Computed values

Task: estimate the HSE06+D3(BJ) result for HfS4Sb (space group C2/m).
Answer: calculated bandgap 0.00 eV

Q: What does r²SCAN give for beta1-AlCu3 (uniaxial strain ∥ [111]: +1%)?
A: The calculated bandgap is 0.00 eV.

Task: estimate the PBEsol result for matlockite-type BaBrF.
Answer: calculated bandgap 4.67 eV
In the lab, it shows an optical gap of 7.6 eV (excitation spectrum threshold).

Q: What does HSEsol give for CsLaPb2O6 (space group P4/mmm)?
A: The calculated bandgap is 0.00 eV.

Task: estimate the rev-vdW-DF2 result for SSeSn (space group Pmc2_1).
Answer: calculated bandgap 0.42 eV
As measured, SSeSn (alloy, P-3m1) has a band gap of 1.59 eV (nanostructure, diffuse reflectance).

Task: estimate the r²SCAN result for In5PSb4 (space group I-4) (at 3 GPa).
Answer: calculated bandgap 0.50 eV

Q: What does HSE06 give for Ge3Bi2Te6 (space group R-3m) (+3.6% shear strain between [1-100] and [0001])?
A: The calculated bandgap is 0.92 eV.
In the lab, unstrained Ge3Bi2Te6 (R-3m) shows a band gap of 0.24 eV (0 K, intrinsic conductivity against temperature).

Q: What does HSE06 give for Wadsley–Roth Nb12O33W ((100)-plane biaxial strain: +1%)?
A: The calculated bandgap is 3.45 eV.

Task: estimate the HSE06 result for CGe2Sn3 (space group P-4m2) (+1.5% strain along the [001] axis, no transverse cell relaxation).
Answer: calculated bandgap 0.00 eV

Task: estimate the HSE06 result for Cd5Mg2Te7 (space group R3m) (-2.4% uniaxial strain along [0001]).
Answer: calculated bandgap 1.81 eV

Q: What does HSE06 give for CdMoN2 (space group P6_3mc) (uniaxial strain ∥ [0001]: -1%)?
A: The calculated bandgap is 0.00 eV.

Q: What does PBEsol+D3(BJ) give for Mg3CdF8 (space group Cmmm) (+3% biaxial strain in the (100) plane, other dimensions held)?
A: The calculated bandgap is 4.64 eV.

Q: What does HSE06+D3(BJ) give for 1T-Te2Zr (+2.4% shear, axes [11-20] and [1-100])?
A: The calculated bandgap is 0.00 eV.

Task: estimate the HSE06 result for C5Si2Ta2Ti (space group P3m1).
Answer: calculated bandgap 0.00 eV

Task: estimate the HSE06 result for Pb2SSn4Te5 (space group P3m1) (uniaxial strain ∥ [11-20]: -3%) (remark: doubtful: the cells may differ in a second way, such as a distortion that only some of them made, so their differences needn't come from the stated change).
Answer: calculated bandgap 0.30 eV

Q: What does HSE06+D3 give for Al3F4S4Sc (space group P3m1) (at the lattice parameters of Al3GaS4F4)?
A: The calculated bandgap is 4.76 eV.